Computed values

Formula; Space group; Case; experiment; Functional; Volume [Å³/atom]
Pt2IrGe; Fmmm; -; -; r2SCAN meta-GGA; 14.9
ordered Mo0.5W0.5Se3; C2/m; -; -; PET-OMAD-S (machine-learned potential); 21.6
CuAg2In; I4/mmm; -; -; HSE06 hybrid DFT; 17.3
LuMn2Sb2; P-3m1; -; -; HSE06 hybrid DFT; 24.9
CuGa3P2Te2; P-4m2; -; -; AM05; 23.4
VCu; P21/m; -; -; HSE06 hybrid DFT; 12.4
YOsGe3; I4mm; -; -; DFT-LDA; 18.4
Ru4Al3Sn; Pmmm; -; -; LAK; 14.5
Ra2ZrSnO6; Fm-3m; -; -; r2SCAN meta-GGA; 14.9
ZnAl2SnBi4; I-42m; -; -; DFT-LDA; 32.4
TiO2; Fd-3m; -; TiO2 (P42/mnm): volume = 10.41 Å³/atom (diffraction); r²SCAN+rVV10; 24.2
Si3C; Pmn21; -; -; PET-OMat-S (machine-learned potential); 14.9
scheelite ZrGeO4; -; -1.5% biaxial strain in the (001) plane; unstrained ZrGeO4 (I41/a): volume = 10.41 Å³/atom (diffraction); rigid-ion Morse (force field); 10.3
BaMgS2O8; R-3; -; -; SevenNet-0+D3(BJ) (machine-learned potential); 12.8
Zr3Hf2NbN6; P3m1; -; -; r2SCAN meta-GGA; 11.7
monoclinic NO2; P21/c; at 6 GPa; NO2 (P21/c) at ambient pressure: volume = 13.54 Å³/atom (228 K, diffraction); r²SCAN+D3(BJ); 10.1
In4AlGaP4Sb2; P1; -; -; HSE06 hybrid DFT; 26.5
LiCu6In; P-6m2; -; -; PET-OMAD-S (machine-learned potential); 12.7
In4AsSb3; Pmm2; -; -; optB88-vdW; 34.5
NaEuS2; R-3m; -; -; PET-OMat-S (machine-learned potential); 24.2
half-Heusler TiIrAs; F-43m; -0.5% biaxial strain in the (001) plane; -; DFT-LDA; 16.5
Sn3ZnO4; Amm2; -3% biaxial strain in the (001) plane; -; MACE-MPA-0+D3(BJ) (machine-learned potential); 17.6
Mg2LiAlSe4; Cm; -; -; r2SCAN meta-GGA; 24.8
MgRh5; R32; at 3 GPa; -; r²SCAN+D3(BJ); 13.6
InGaS2; I4/mcm; -; -; PET-OMAD-S (machine-learned potential); 22.1
Ge6S5Se; P-3m1; -; -; r²SCAN+SOC; 20.0
TaRu2Cu; Fm-3m; -; -; DFT-LDA; 13.7
HfTaPd10; C2/m; -; -; r2SCAN meta-GGA; 15.4
Heusler MnPd2In; -; at 10 GPa; -; DFT (PBEsol); 14.8
Na2CuAs; Cmcm; -; -; DFT-LDA; 19.5
InAl5As3Sb3; P3m1; -1% biaxial strain in the (11-20) plane; -; r2SCAN meta-GGA; 26.7
LuVO4; Cmcm; -; LuVO4 (I41/amd): volume = 12.80 Å³/atom (298 K, diffraction); DFT (PBEsol); 14.2